DFT results

| compound | symmetry | case | expt. | theory | remark | result |
|---|---|---|---|---|---|---|
| VRh2Sn | I4/mmm | +0.5% biaxial strain in the (001) plane | unstrained VRh2Sn (I4/mmm): volume 15.04 Å³/atom (diffraction) | SCAN | - | cell volume per atom 15.0 Å³/atom |
| Li4NCl | R-3m | -3% biaxial strain in the (0001) plane, other dimensions held | - | WC | doubtful | harmonic mean of the directional hole effective masses 0.992 m₀ |
| Co-Ni-Cu compound Co3Ni4Cu3 | P3m1, No. 156 | - | - | r2SCAN | doubtful | spin polarization near the Fermi level -58.92 % |
| InCuC2O6 | R-3, No. 148 | - | - | PET-OMat-S (machine-learned potential) | - | cell volume per atom 11.0 Å³/atom |
| barium cobalt tungsten oxide Ba4Co6WO16 | I-4m2, No. 119 | - | - | PBE+U | - | unit-cell edge length a 9.880 angstrom; cell parameter along the c axis 9.922 angstrom |
| rhombohedral antimony | - | 6 GPa | Sb (R-3m) at ambient pressure: volume 30.14 Å³/atom (diffraction) | MACE-MPA-0 (machine-learned potential) | doubtful | cell volume per atom 27.1 Å³/atom |
| BVSi2 | R3m, No. 160 | 2 GPa | - | PBE | - | unit-cell edge length a 2.995 angstrom; cell parameter along the c axis 19.02 angstrom; crystal density 3.976 g cm⁻³; mean nearest-neighbor separation 2.219 angstrom; minimum first-shell distance around B 2.090 angstrom; largest B–ligand distance in the first coordination shell 2.143 angstrom |
| germanium(IV) sulfide | I-42d, No. 122 | lattice parameters set to SiS2 values | - | LDA | - | theoretical minimum direct energy gap 2.139 eV |
| Hg3Mg5S4Se4 | R3m, No. 160 | (0001)-plane biaxial strain: +1.5% | - | PBE | - | strain-induced change in total energy 3.061 meV/atom; average in-plane stress (σxx + σyy)/2 (tensile > 0) 1.252 GPa |
| Ni-Ag-Cu compound NiAgCu2 | I-4m2, No. 119 | under uniaxial strain of +2.4% in the [110] direction, other dimensions fixed | - | r2SCAN | - | mean density of states in a window of roughly ±0.2 eV centred on EF 0.451 states/eV per atom; Fermi-surface average of vF 5.922 10⁵ m/s; strain-induced change in total energy 4.563 meV/atom; σ (uniaxial, tension positive) 4.950 GPa |
| zirconium platinum sulfide ZrPtS4 | C2/m, No. 12 | - | - | r2SCAN+rVV10 | doubtful | harmonic mean of the directional hole effective masses 1.115 m₀ |
| Fe-Co-Pt-Ni compound Fe4Co2PtNi | C2/m, No. 12 | (001)-plane biaxial strain: +1% | - | PBE | - | total magnetic moment per atom 1.85 μB/atom |
| Sc2InAlN4 | R-3m | +1.2% biaxial strain in the (0001) plane | - | PBEsol | - | theoretical band gap 1.30 eV |
| NiIBr | - | two-dimensional crystal, both in-plane lattice constants changed by +1% | - | HSEsol | - | theoretical band gap 2.31 eV |
| zincblende indium(III) nitride | - | under uniaxial strain of +3% in the [110] direction, other dimensions fixed | - | PBEsol | - | wavenumber of the lowest-lying optical phonon at the Brillouin zone centre (negative if imaginary) 426.5 cm^-1 |
| HfGe2TiO8 | Cmmm | - | - | SevenNet-l3i5 (machine-learned potential) | - | cell volume per atom 10.7 Å³/atom |
| scandium copper gallium oxide ScCu2GaO4 | P2/m, No. 10 | lattice parameters set to ScCu2InO4 values | - | r2SCAN | - | theoretical band gap 1.23 eV |
| lead zinc selenide PbZnSe2 | Cm, No. 8 | - | - | rev-vdW-DF2 | - | E_form -0.43 eV atom⁻¹ |
| ordered Si0.5Ge0.5 | P63/mmc, No. 194 | - | - | MS2 | - | cell volume per atom 17.6 Å³/atom |
| γ-molybdenum monocarbide | - | 6 GPa | - | PBE | - | wavenumber of the lowest-lying optical phonon at the Brillouin zone centre (negative if imaginary) 538.2 cm^-1 |
| tungsten chromium boride WCrB8 | C2/m, No. 12 | - | - | PET-OMat-S (machine-learned potential) | - | modulus of rigidity (Hill average) 219.0 GPa; Young's modulus (Voigt–Reuss–Hill average) 514.4 GPa |
| strontium lead ruthenium oxide SrPbRu2O6 | I-42m, No. 121 | - | - | PBEsol | - | theoretical band gap 0.00 eV |
| RbCaInP2 | P-4m2 | +2.4% biaxial strain in the (001) plane, other dimensions held | - | LDA | - | theoretical band gap 0.55 eV |
| InTe | - | sheet, on the lattice of InSe | - | HSE06@PBE | - | theoretical band gap 1.81 eV |
| Hf-Mn-Ga-Al compound HfMn6Ga4Al2 | Immm, No. 71 | - | - | PBE | - | total magnetic moment per atom 0.65 μB/atom |
| NaCl-type gallium(III) nitride | - | (001)-plane biaxial strain: -4.5% | - | SevenNet-0+D3(BJ) (machine-learned potential) | - | wavenumber of the lowest-lying optical phonon at the Brillouin zone centre (negative if imaginary) -268.9 cm^-1 |
| Sr-Fe-Sn-Bi compound SrFeSnBi | I4/mmm, No. 139 | - | - | PBE | - | mean density of states in a window of roughly ±0.2 eV centred on EF 1.052 states/eV per atom; maximum local spin moment 2.362 μB |
| magnesium zirconium oxide MgZr2O5 | Cmcm, No. 63 | (001)-plane biaxial strain: -1.5% | - | rigid-ion Morse (force field) | - | cell volume per atom 13.5 Å³/atom |
| mercury telluride HgTe5 | Pmna, No. 53 | - | - | LDA | doubtful | mean density of states in a window of roughly ±0.4 eV centred on EF 0.486 states/eV per atom |
| 8H-ZnS | P63mc | +1.2% biaxial strain in the (0001) plane | - | PET-OMat-S (machine-learned potential) | - | strain-induced change in total energy 2.649 meV/atom; average in-plane stress (σxx + σyy)/2 (tensile > 0) 1.721 GPa |
| AlGaN2 | P-6m2 | - | - | PBE+D3(BJ) | - | cell volume per atom 15.1 Å³/atom |
| anti-CdI2-type silver(I) oxide | - | (0001) biaxial strain, ε∥ = +4.5%, ε⊥ = 0 | - | r2SCAN | - | mean density of states in a window of roughly ±0.2 eV centred on EF 0.612 states/eV per atom; Fermi-surface average of vF 3.429 10⁵ m/s; strain-induced change in total energy 31.13 meV/atom; average in-plane stress (σxx + σyy)/2 (tensile > 0) 7.171 GPa |